Calculated properties

rhombohedral Co4GeMn2Si (space group R-3m) by DFT (r2SCAN) => net magnetic moment μ 1.25 Bohr magnetons per atom
hexagonal CdNa6Se4 (space group P63mc) by HSEsol => net magnetic moment μ 0.00 Bohr magnetons per atom
tau-MnAl (space group P4/mmm) by DFT (r2SCAN) => formation energy per atom -0.32 eV/atom [observed: MnAl (phase not stated): formation enthalpy = -43.4 kJ/mol]
cubic Ga12Lu4Pt (space group Im-3m) by DFT (r2SCAN) => calculated density 9.51 g/cm3, energy relative to the most stable decomposition products -16 meV atom⁻¹, cohesive energy (E_coh) 3.96 eV/atom, electronic density of states at the Fermi level N(E_F) 0.16 per eV per atom
SnGeF8 (space group Cmmm) by r²SCAN+rVV10 => shear modulus 49 GPa, Young's modulus E 116 GPa
SrAgSn (space group P63/mmc) by DFT (r2SCAN) => highest magnetic moment on any atom 0.12 μB, saturation magnetization 0.07 T, abs(P(E_F)) 26 %, E(lowest non-FM order) − E(FM) 23 meV per magnetic atom
rhombohedral Be3Cr2Ga (space group R-3m), nonmagnetic calculation by DFT (r2SCAN) => compression modulus 186 GPa
hexagonal NaSe2Ta (space group P63/mmc) by DFT (r2SCAN) => calculated density 7.45 g/cm3, cohesive energy (E_coh) 4.62 eV/atom
orthorhombic Co2Mn2Si4Th3 (space group Immm) by DFT (r2SCAN) => highest magnetic moment on any atom 3.45 μB, saturation magnetization 0.00 T, abs(P(E_F)) 0.0 %, E(lowest non-FM order) − E(FM) -9 meV per magnetic atom
NiPd2Zn (space group I4/mmm) by DFT (r2SCAN) => highest magnetic moment on any atom 0.92 μB, saturation magnetization 0.23 T, abs(P(E_F)) 75 %, E(lowest non-FM order) − E(FM) 13 meV per magnetic atom
orthorhombic AsCr2GaO8 (space group Imm2) by DFT (r2SCAN) => calculated density 5.51 g/cm3, energy relative to the most stable decomposition products 37 meV atom⁻¹, cohesive energy (E_coh) 4.83 eV/atom, electronic density of states at the Fermi level N(E_F) 0.13 per eV per atom
rhombohedral Ge4SnTe5 (space group R3m) by r²SCAN+rVV10 => net magnetic moment μ 0.00 Bohr magnetons per atom
tetragonal TiV (space group P4/nmm) by DFT (PBE) => average volume per atom 15.4 Å³ per atom
rhombohedral KLiS·3H2O (space group R3) by r²SCAN+rVV10 => calculated density 1.52 g/cm3, energy relative to the most stable decomposition products 41 meV atom⁻¹, cohesive energy (E_coh) 3.50 eV/atom
orthorhombic AsFeO4 (space group Cmmm) by r²SCAN+U => formation energy per atom -1.50 eV/atom [observed: AsFeO4 (P21/c): formation enthalpy = -899 kJ/mol (298.15 K, calorimetry)]
cubic CFeNi3 (space group Pm-3m) by DFT (r2SCAN) => calculated density 7.76 g/cm3, cohesive energy (E_coh) 5.06 eV/atom, electronic density of states at the Fermi level N(E_F) 0.812 per eV per atom
Heusler GdPd2Sn, compare: structure by RPBE => volume V from the Hammer–Hansen–Nørskov functional (RPBE) 20.64 Å³ per atom, energy of formation E_f at the RPBE level -0.801 eV/atom, maximum local magnetic moment (RPBE) 6.97 μB
MgCoIO6 (space group P312), compare: mixture by PBEsol against the same mixture => ΔE vs. competing-phase mixture (PBEsol) -43 meV atom⁻¹
PrFeO3 (space group Pnma) by r²SCAN+U => average volume per atom 12.1 Å³ per atom [observed: volume = 11.90 Å³/atom (diffraction)]
Ba3Pb4Te5Se2 (space group R-3m) by hybrid DFT (HSE06) => calculated minimum vertical gap between the valence and conduction bands 1.50 eV
CsAlAs2S5 (space group C2) by r²SCAN+rVV10 => minimum optical phonon frequency at q = 0 36 cm-1, highest zone-centre vibrational wavenumber excluding the longitudinal-optical (LO) shift 460 cm-1
trigonal Br6Hg2Mn (space group P-31m) by r²SCAN+U+rVV10 => highest magnetic moment on any atom 4.57 μB, saturation magnetization 0.00 T, E(lowest non-FM order) − E(FM) -1 meV per magnetic atom
monoclinic P2SSe (space group Cc) by r²SCAN+D4 => net magnetic moment μ 0.00 Bohr magnetons per atom
hexagonal Ca2Cl6Pb (space group P-6) by DD-RSH-CAM with spin-orbit coupling => calculated energy band gap 5.32 eV
orthorhombic As2K2Ni (space group Cmcm) by r²SCAN+rVV10 => average volume per atom 25.7 Å³ per atom [observed: volume = 26.32 Å³/atom (diffraction)]
monoclinic BrPtS (space group C2/m) by HSE06+D3 => average volume per atom 22.3 Å³ per atom
monoclinic Cl8O4S4 (space group C2) by PBE+D3 => formation energy per atom -0.48 eV/atom
tetragonal HgSe (space group P4) by hybrid DFT (HSE06) => calculated minimum vertical gap between the valence and conduction bands 2.57 eV [observed: HgSe (F-43m): band gap = 0.0 eV (zero-gap material)]
triclinic FeHg2O6W (space group P-1) by r²SCAN+U => highest magnetic moment on any atom 3.98 μB, saturation magnetization 0.00 T, E(lowest non-FM order) − E(FM) -28 meV per magnetic atom
trigonal CsKRb2S4 (space group P3m1) by G0W0 from HSE06 => minimum direct G0W0 band gap (HSE06 starting point) 4.18 eV, E_g^dir − E_g (HSE06+G0W0) 0.00 eV
monoclinic CLi2O3 (space group C2/m) by r²SCAN+rVV10 => shear modulus 19 GPa, Young's modulus E 50 GPa
orthorhombic Cs2H5Rh (space group Cmcm) by hybrid DFT (HSE06) => calculated energy band gap 2.39 eV